DFT results

orthorhombic AlB₂PAs₂ in Imm2, orthorhombic, [010] axis strained uniaxially by +3.6%
functional: HSE06 hybrid DFT
cell volume per atom: 16.0 Å^3/atom

germanium-IV
functional: PET-OMat-S (machine-learned potential)
cell volume per atom: 21.8 Å^3/atom
experiment: Ge (Fd-3m): volume = 22.64 Å³/atom (298 K, diffraction)